antifluorite Na2S (space group Fm-3m), (001) plane strained biaxially by -0.8%; LDA; V/N 22 Å^3/atom; vs measured: unstrained Na2S (Fm-3m): volume 23.39 Å³/atom (diffraction)